First-principles data

Task: estimate the DSH result for TiNaSe4 [P21/c] (ε_biax = +3% in the (010) plane, all other strains zero).
Answer: calculated smallest direct gap 2.206 eV

Task: estimate the r2SCANh result for ZnRbAs [P63/mmc].
Answer: calculated smallest direct gap 1.078 eV

Q: What does r2SCAN meta-GGA give for Mg3Hg2S4Se [R3m] ([11-20], [0001] shear strain component = +4.5%)?
A: The calculated smallest direct gap is 0.918 eV.

Task: estimate the HSE06 hybrid DFT result for BiPbRb [P63mc] (biaxial ε∥ = +1%, (11-20) plane).
Answer: calculated smallest direct gap 0.535 eV, E(ε) − E(0) 0.760 meV/atom and mean biaxial stress (tension positive) 0.309 GPa

Q: What does HSE06 hybrid DFT give for Rb2K2Mg2SnSi [Amm2] (on the lattice of Rb2K2Cd2SnSi)?
A: The calculated smallest direct gap is 0.812 eV.

Task: estimate the HSE06 hybrid DFT result for Cs2HAuBr6 [I4/mmm].
Answer: calculated smallest direct gap 2.322 eV

Q: What does HSE06+D3(BJ) give for CuC2N3 [Cmcm]?
A: The calculated smallest direct gap is 3.655 eV.

Task: estimate the PBEsol+D3(BJ) result for AlGaSe3 [Cmc21].
Answer: calculated smallest direct gap 1.859 eV

Q: What does mBJ give for Mg3Al2SiO8 [Cm] (+1% biaxial strain in the (010) plane, other dimensions held)?
A: The calculated smallest direct gap is 5.652 eV.

Q: What does CAM-B3LYP give for RbKCuAs [P21/m]?
A: The calculated smallest direct gap is 4.250 eV.

Q: What does sX-LDA give for Sc2AgCuS3Te [Cm] (keeping the CuAgAl2S3Te lattice)?
A: The calculated smallest direct gap is 1.321 eV.

Q: What does optB88-vdW give for C3S8 [P-1] (at 3 GPa)?
A: The calculated smallest direct gap is 1.439 eV.

Q: What does HSE06 hybrid DFT give for SnAgFrCl2F4 [C2] (ε_biax = +1.6% in the (001) plane, all other strains zero)?
A: The calculated smallest direct gap is 4.393 eV.

Task: estimate the DFT-LDA result for Pb5Mg2S5Se2 [R3m] (remark: doubtful: the gap is so narrow that the bands may be crossed or inverted).
Answer: calculated smallest direct gap 0.444 eV

Task: estimate the DD-RSH-CAM result for scheelite-type lutetium vanadate (biaxial ε∥ = -0.8%, (001) plane).
Answer: calculated smallest direct gap 5.569 eV
As measured, unstrained LuVO4 (I41/amd) has a band gap of 3.87 eV (luminescence excitation spectra).

Q: What does DD-r2SCANH give for C38H40Cl6N6O2S2 [P-1] (at 2 GPa)?
A: The calculated smallest direct gap is 1.113 eV.

Task: estimate the DD-r2SCANH result for xenon(IV) fluoride [I4/m].
Answer: calculated smallest direct gap 7.981 eV

Q: What does HSE06 hybrid DFT give for inverse spinel Mg2TiO4 [Imma]?
A: The calculated smallest direct gap is 4.385 eV.

Task: estimate the HSE06 hybrid DFT result for Al2GaP3 [Cc] (uniaxially strained by +1% along [100]).
Answer: calculated smallest direct gap 2.669 eV, hole conductivity effective mass (directional harmonic mean) 0.317 m₀, E(ε) − E(0) 0.866 meV/atom and uniaxial stress σ (positive in tension) 1.408 GPa

Task: estimate the GW (G0W0 from r2SCAN) result for Bi3SbSe2Te4 [Pm] (-2% biaxial strain in the (010) plane).
Answer: calculated smallest direct gap 0.355 eV

Task: estimate the r2SCAN meta-GGA result for Al2InScCu4S4Se4 [C2] (biaxial ε∥ = +2%, (100) plane).
Answer: calculated smallest direct gap 1.217 eV

Task: estimate the HSE06+D3 result for magnesium metagermanate [P21/m] (uniaxially strained by +1.5% along [010]).
Answer: calculated smallest direct gap 5.242 eV, hole conductivity effective mass (directional harmonic mean) 2.821 m₀, E(ε) − E(0) 2.440 meV/atom and uniaxial stress σ (positive in tension) 4.372 GPa
Measurements on unstrained MgGeO3 (Pbca) find an optical gap of 5.68 eV (polycrystal, 295 K, diffuse reflectance).

Q: What does HSE06 hybrid DFT give for AgNCO [Cmcm]?
A: The calculated smallest direct gap is 3.469 eV.

Q: What does GLLB-SC give for GaAl3As2P2 [Pm]?
A: The calculated smallest direct gap is 2.514 eV.

Task: estimate the HSE06+D3 result for carbonyl sulphide [R3m].
Answer: calculated smallest direct gap 6.373 eV and hole conductivity effective mass (directional harmonic mean) 4.129 m₀

Q: What does MS1 give for ScCN2F [Cmcm]?
A: The calculated smallest direct gap is 2.367 eV.

Q: What does HSE06+D3 give for niobium(V) fluoride [P4/n] (at 4.5 GPa)?
A: The calculated smallest direct gap is 7.092 eV.

Q: What does r2SCAN meta-GGA give for MnTiO3 [R3c]?
A: The calculated smallest direct gap is 1.657 eV.

Q: What does HSE06+D3 give for C6H6S6 [P21/c] (uniaxially strained by +2.4% along [010])?
A: The calculated smallest direct gap is 3.573 eV, the hole conductivity effective mass (directional harmonic mean) is 4.070 m₀, the E(ε) − E(0) is 0.474 meV/atom and the uniaxial stress σ (positive in tension) is 0.274 GPa.

Task: estimate the mBEEF result for CdAs2 [I4122].
Answer: calculated smallest direct gap 1.276 eV

Task: estimate the GGA-PBEsol result for ZnAl2SnN4 [I-42m].
Answer: calculated smallest direct gap 1.583 eV

Q: What does RS-DDH give for dimercury difluoride [I4/mmm] (at 1 GPa)?
A: The calculated smallest direct gap is 3.967 eV.